First-principles data

DFT (PBEsol) run on Mo₆CoAg [Pm-3], (001)-plane biaxial strain: +0.8% finished: density of states within about 0.2 eV of the Fermi energy = 1.146 states/eV per atom, spin polarization around the Fermi energy = -21.46 %, highest spin moment of any atom = 0.869 μB, E_strained − E_unstrained = 2.963 meV/atom, average in-plane stress (tensile positive) = 3.922 GPa
DFT (PBEsol) run on Li₈PtO₆ [R-3], under 2.5 GPa pressure finished: V/N = 8.2 Å³ per atom
revPBE+D3(BJ) run on GaAlB₂N₄ [P3m1], under 8 GPa pressure finished: density of states within about 0.2 eV of the Fermi energy = 0.379 states/eV per atom
DFT (PBEsol) run on MnNiF₄ [Cmmm] (remark: without LO-TO splitting) finished: highest optical phonon frequency at Γ = 441 cm-1
PBE+U run on Cs₂CoTi₂O₆ [C222₁] finished: magnetic moment = 0.27 μB/atom
HSE06@PBE run on lonsdaleite (C) [P63/mmc] finished: calculated bandgap energy = 4.41 eV; vs experiment: C (diamond, Fd-3m): band gap = 5.5 eV (298 K)
DFT-LDA run on rutile stannic oxide finished: bulk modulus K = 213 GPa; vs experiment: bulk modulus = 205 GPa
rev-vdW-DF2 run on HfPdSe₄ [P2/m], (100)-plane biaxial strain: -3% finished: density of states within about 0.2 eV of the Fermi energy = 0.336 states/eV per atom, E_strained − E_unstrained = 11.62 meV/atom, average in-plane stress (tensile positive) = -2.521 GPa
DFT-LDA run on In3AlAs4 [Cm], +2.25% shear strain between [001] and [010] finished: average nearest-neighbor distance = 2.516 angstrom, minimum first-shell distance around As = 2.436 angstrom, distance from As to its farthest first-shell neighbor = 2.628 angstrom
DFT (PBE) run on hcp magnesium metal [P6₃/mmc] finished: density of states within about 0.2 eV of the Fermi energy = 0.384 states/eV per atom, Fermi velocity averaged over the Fermi surface = 9.973 10⁵ m/s
DFT (PBEsol) run on Ba₂HfTiO₆ [P4/mmm], under 8 GPa pressure finished: lattice parameter a = 4.019 angstrom, c = 7.977 angstrom, density ρ = 7.692 g/cm^3, average nearest-neighbor distance = 2.136 angstrom, avg. NN distance at the Hf site (6 neighbors) = 2.030 angstrom
SevenNet-l3i5 (machine-learned potential) run on IrNiSi [F-43m] finished: V/N = 13.8 Å³ per atom
BLYP run on W₂GeSi₃ [Amm2] finished: V/N = 14.9 Å³ per atom
GFN1-xTB (tight binding) run on gallium(III) arsenide finished: V/N = 24.1 Å³ per atom; vs experiment: volume = 22.59 Å³/atom (diffraction)
DFT (PBEsol) run on sodium thiophosphate [I-43m], uniaxial strain ε = +1.5% along [111] finished: E_strained − E_unstrained = 0.019 meV/atom, uniaxial stress (tension positive) = 0.087 GPa
DFT (PBEsol) run on MnPtTe2 [Imm2], +3.6% biaxial strain in the (001) plane finished: distance from Mn to its farthest first-shell neighbor = 2.874 angstrom, lattice strain perpendicular to the (001) planes = -4.013 %
DFT (PBE) run on vanadium ditelluride, two-dimensional (2D) nanosheet, lattice fixed to that of WTe₂ finished: average nearest-neighbor distance = 2.709 angstrom, thickness between the outermost atoms = 3.533 angstrom, avg. NN distance at the V site (6 neighbors) = 2.709 angstrom
PET-OMat-S (machine-learned potential) run on EuAg₅ [P6/mmm], (0001)-plane biaxial strain: +1%, cell clamped out of plane finished: E_strained − E_unstrained = 1.726 meV/atom, average in-plane stress (tensile positive) = 1.228 GPa
PBE+D3(BJ) run on Al2SeS [R3m], at 3 GPa finished: V/N = 21.2 Å³ per atom
HSE06@PBE run on Se2SiO6 [P21/c] finished: calculated direct gap Eg,dir = 6.048 eV
DFT (PBEsol) run on B1 strontium selenide, (001)-plane biaxial strain: +1% (remark: without LO-TO splitting) finished: highest optical phonon frequency at Γ = 141 cm-1; vs experiment: unstrained SrSe (Fm-3m): zone-centre TO phonon = 141 cm⁻¹
PBE+D3(BJ) run on Cs₂SiSe₃ [C2/m], +3.6% [001]/[010] shear strain finished: hole conductivity effective mass (directional harmonic mean) = 1.473 m_e
PET-OMAD-S (machine-learned potential) run on Al₄Sb₃As [Amm2], (001)-plane biaxial strain: +1.6%, cell clamped out of plane finished: E_strained − E_unstrained = 5.192 meV/atom, average in-plane stress (tensile positive) = 1.838 GPa
PW91 run on In₃GaP₃As [Pmm2] finished: V/N = 25.6 Å³ per atom
HSE06 hybrid DFT run on rock-salt boron nitride finished: calculated bandgap energy = 2.19 eV; vs experiment: BN (phase not stated): band gap = 6.0 eV
TPSS run on CrFeAl₂Ge₂ [P-4m2], (100)-plane biaxial strain: +3% finished: density of states within about 0.2 eV of the Fermi energy = 0.430 states/eV per atom, spin polarization around the Fermi energy = -39.33 %, highest spin moment of any atom = 1.872 μB
SevenNet-0+D3(BJ) (machine-learned potential) run on KLaTi₂O₆ [Amm2] finished: formation energy per atom = -3.18 eV/atom
DFT (PBEsol) run on IrNiSi₂ [Pmn2₁], (001)-plane biaxial strain: -3% finished: calculated bandgap energy = 0.00 eV
LAK run on ZnGe₂O₅ [P-1] finished: average electron effective mass = 0.28 m_e
DFT (PBEsol) run on germanium diselenide [I-42d], uniaxial strain ε = +3% along [001] finished: E_strained − E_unstrained = 0.811 meV/atom, uniaxial stress (tension positive) = 0.337 GPa
DFT (PBE) run on tin carbide [P6₃mc], uniaxial strain ε = -2.4% along [1-100] finished: calculated bandgap energy = 0.65 eV
r2SCAN meta-GGA run on rock-salt germanium carbide finished: density ρ = 6.862 g/cm^3, average nearest-neighbor distance = 2.172 angstrom, lattice parameter a = 4.343 angstrom, shortest Ge–X distance (X any atom) = 2.172 angstrom